Computed values

[r2SCAN] magnesium zinc oxide MgZnO2 (Cmmm): energy of formation = -2.22 eV/atom
[PET-OMat-S (machine-learned potential)] Cs2LiSbI4Br2 (Pm): energy of formation = -1.20 eV/atom
[PBEsol] Ge3Si7 (Imm2) (remark: doubtful: it includes the strain energy of another functional's geometry): energy of formation = 0.02 eV/atom
[r2SCAN] SnSiO4 (Pc): energy of formation = -2.24 eV/atom
[LDA] WSiC2 (R3m) (remark: doubtful: it includes the strain energy of another functional's geometry): energy of formation = 0.32 eV/atom
[r2SCAN] Sn2GeTe6, isolated sheet: energy of formation = -0.01 eV/atom
[PBE+D3(BJ)] indium aluminum gallium nitride InAl2Ga3N6 (Cm) (remark: doubtful: it includes the strain energy of another functional's geometry): energy of formation = -0.73 eV/atom
[r2SCAN] PdPt3SiGe3 (I4mm): energy of formation = -0.42 eV/atom
[MACE-MPA-0 (machine-learned potential)] InGaAl4N6 (Cm): energy of formation = -1.03 eV/atom
[PET-OMAD-S (machine-learned potential)] Zr4CN3 (Pm-3m): energy of formation = -1.75 eV/atom
[optB88-vdW] cadmium zinc telluride Cd3Zn2Te5 (Imm2): energy of formation = -0.34 eV/atom
[PBE] C40 tantalum disilicide (P6422) (remark: doubtful: it includes the strain energy of another functional's geometry): energy of formation = -0.47 eV/atom; vs experiment: formation enthalpy -119.2 kJ/mol (hexagonal)
[PBE+rVV10L] tantalum pentoxide (Cmmm) (remark: doubtful: it includes the strain energy of another functional's geometry): energy of formation = -2.88 eV/atom; vs experiment: Ta2O5 (phase not stated): formation enthalpy -2062 kJ/mol, or -3.0528 eV/atom
[r2SCAN] In2NP (P3m1): energy of formation = -0.04 eV/atom
[PBEsol] titanium dioxide (P3121): energy of formation = -3.04 eV/atom; vs experiment: TiO2 (phase not stated): formation enthalpy -218 kcal/mol (298 K)
[SevenNet-0 (machine-learned potential)] magnesium zinc cadmium oxide MgZnCdO3 (Cm): energy of formation = -1.71 eV/atom
[rev-vdW-DF2] InGaSeTe (Cm): energy of formation = -0.35 eV/atom
[LDA] chalcopyrite copper indium diselenide (remark: doubtful: it includes the strain energy of another functional's geometry): energy of formation = -0.37 eV/atom; vs experiment: formation enthalpy -0.52 eV/atom
[LDA] indium gallium telluride InGa3Te4 (I-42m): energy of formation = -0.20 eV/atom
[SevenNet-0 (machine-learned potential)] tin diselenide (Fd-3m): energy of formation = -0.37 eV/atom; vs experiment: SnSe2 (P-3m1): formation enthalpy -120 kJ/mol (298 K, thermochemical tables)
[LDA] ScNbN2Br2 (Pmm2) (remark: doubtful: it includes the strain energy of another functional's geometry): energy of formation = -1.71 eV/atom
[PET-OMAD-S (machine-learned potential)] HfTaSe2Te2 (Pm), isolated sheet, thickness 1 layer (remark: doubtful: it includes the strain energy of another functional's geometry): energy of formation = -0.78 eV/atom
[PBEsol] TiW2 (P-3m1): energy of formation = -0.08 eV/atom
[PET-OMat-S (machine-learned potential)] PtPdGeSi (Pm): energy of formation = -0.54 eV/atom